MoNbS₈W₂ [No. 156], biaxial ε∥ = -2%, (0001) plane / GFN1-xTB (tight binding) / mean density of states in a window of roughly ±0.4 eV centred on EF: 0.254 states/eV per atom / E(ε) − E(0): 8.629 meV atom⁻¹ / ⟨σ∥⟩ (tension positive): -4.325 GPa
monoclinic CNa₂O₃, biaxial ε∥ = +3.6%, (100) plane / HSE06@PBE / calculated energy gap: 5.43 eV
MgNiO₂ [No. 12] / PET-OMat-S (machine-learned potential) / B0: 163 GPa
KLaHfTiO6 [F-43m] / r²SCAN / calculated energy gap: 2.86 eV
Hf₂N₂Se [No. 164], cell parameters taken from Hf₂N₂S / r²SCAN / c13: 131.2 GPa / c33: 340.7 GPa / c44: 129.5 GPa / Poisson's ratio (Hill): 0.288 / isotropic aggregate VP: 5.679 km/s / aggregate shear-wave velocity VS: 3.096 km/s
B-Nb₂O₅, [010] axis strained uniaxially by +0.8% / GGA-PBEsol / E(ε) − E(0): 0.348 meV atom⁻¹ / uniaxial tensile stress (negative in compression): 1.170 GPa
Ge₂Si₅Sn₃ [No. 160], biaxial ε∥ = -1.5%, (0001) plane / GGA-PBEsol / a: 4.018 angstrom / unit-cell parameter c: 51.20 angstrom / density: 4.466 g/cm3 / mean NN distance: 2.451 angstrom / minimum first-shell coordination distance d_min of Si: 2.353 angstrom / distance from Si to its farthest first-shell neighbor: 2.551 angstrom
FePt2Ni [P4/mmm] / DFT-LDA (remark: doubtful: it includes the strain energy of another functional's geometry) / formation energy per atom: -0.16 eV per atom
Ga₂In₂N₃Sb [No. 1] / DFT-LDA / formation energy per atom: -0.10 eV per atom
GaAlAsSb [P3m1] / GGA-PBE (remark: without LO-TO splitting) / highest-frequency Γ mode without LO–TO splitting: 310 1/cm
CuZnO2 [R-3m], at 12 GPa / GGA-PBEsol / density: 7.448 g/cm3 / mean NN distance: 2.077 angstrom / minimum Cu–neighbor distance d_min: 2.079 angstrom
Hf₃O₈Sn [No. 38], [001] axis strained uniaxially by +0.75% / PET-OMat-S (machine-learned potential) / atomic volume: 11.5 A^3/atom
alpha-Br₃CsPb / CHGNet 0.3.0 (machine-learned potential) (remark: without LO-TO splitting) / highest-frequency Γ mode without LO–TO splitting: 97 1/cm
In₂N₅Sc₃ [No. 139] / MACE-MPA-0 (machine-learned potential) / c44: 125.0 GPa
pyrite P₂Pt, biaxial ε∥ = +3%, (001) plane / GGA-PBEsol / lowest Γ-point phonon frequency excluding acoustic modes (imaginary reported as negative): 117.7 1/cm / average high-frequency dielectric constant: 20.67 / mean long-wavelength refractive index: 4.546
BeTe₄Zn₃ [No. 156], [11̄00], [0001] shear strain component = +3.6% / PET-OMat-S (machine-learned potential) (remark: without LO-TO splitting) / highest-frequency Γ mode without LO–TO splitting: 449 1/cm
C-type O₃Y₂ / DFT-LDA / calculated smallest direct gap: 4.120 eV [lab value: band gap = 5.6 eV (approximate)]
GaN₂Y [No. 115] / PET-MAD-S 1.6 (machine-learned potential) / lowest Γ-point phonon frequency excluding acoustic modes (imaginary reported as negative): 178.0 1/cm
Ga3Pb [Pm-3m] / WC (remark: doubtful) / mean density of states in a window of roughly ±0.2 eV centred on EF: 0.349 states/eV per atom / average vF: 12.89 10⁵ m/s
InO₄ScZn [No. 160], biaxial ε∥ = +1%, (0001) plane / GGA-PBE / a: 3.472 angstrom / unit-cell parameter c: 26.64 angstrom / density: 5.180 g/cm3 / mean NN distance: 2.063 angstrom / minimum first-shell coordination distance d_min of Zn: 1.997 angstrom / distance from Zn to its farthest first-shell neighbor: 2.076 angstrom
Fe₁₃Mn₃ [No. 123] / r²SCAN / calculated energy gap: 0.00 eV
InAlNSb [R3m], at 4 GPa / GGA-PBEsol / density: 5.682 g/cm3 / mean NN distance: 2.128 angstrom / average distance from the In site to its 3 nearest neighbors: 2.257 angstrom
AuNbCGe [R3m] / PET-MAD-S 1.6 (machine-learned potential) / lowest Γ-point phonon frequency excluding acoustic modes (imaginary reported as negative): 53.88 1/cm
tausonite (O₃SrTi), uniaxially strained by -4.5% along [111], zero transverse strain / DFT-LDA (remark: without LO-TO splitting) / highest-frequency Γ mode without LO–TO splitting: 632 1/cm [lab value: unstrained O3SrTi (cubic perovskite, Pm-3m): highest zone-centre phonon = 546 cm⁻¹ (earlier experimental reports)]